Q: What does r²SCAN+D4 give for orthorhombic ordered In0.2Ga0.8Sb (Imm2) (remark: doubtful: the gap is so narrow that the bands may be inverted)?
A: The hole eff. mass (directional harmonic avg.) is 0.044 m_e.

Task: estimate the HSE06 result for a neutral Al vacancy (next to 8 Pt) in RuRhPt2Al4 (P4mm) (32-atom cell, from the pure elements) (remark: doubtful: it includes the strain energy of another functional's geometry).
Answer: defect formation enthalpy ΔH_f 1.62 eV

Q: What does GAM give for rhombohedral CoPd (R-3m)?
A: The total magnetic moment per atom is 1.06 μB per atom.
As measured, CoPd (alloy, Fm-3m) has a saturation moment per atom of 1.165 μB (magnetic induction).

Q: What does LAK give for Rb2PdI6 (I4/m)?
A: The conduction-band effective mass is 0.42 m_e.